First-principles data

| Compound | Space group | System | Method | Remark | Highest zone-center phonon frequency [cm⁻¹] | experiment |
|---|---|---|---|---|---|---|
| ordered Ta0.5Nb0.5Sb | Pc, monoclinic | - | GGA-PBEsol | without LO-TO splitting | 255 | - |
| magnesium metasilicate | R3c, rhombohedral | +3% strain applied along the [0001] axis | GGA-PBE | without LO-TO splitting | 787 | unstrained MgSiO3 (R-3): highest zone-centre phonon = 802 cm⁻¹ (powder, 293 K, Raman spectroscopy) |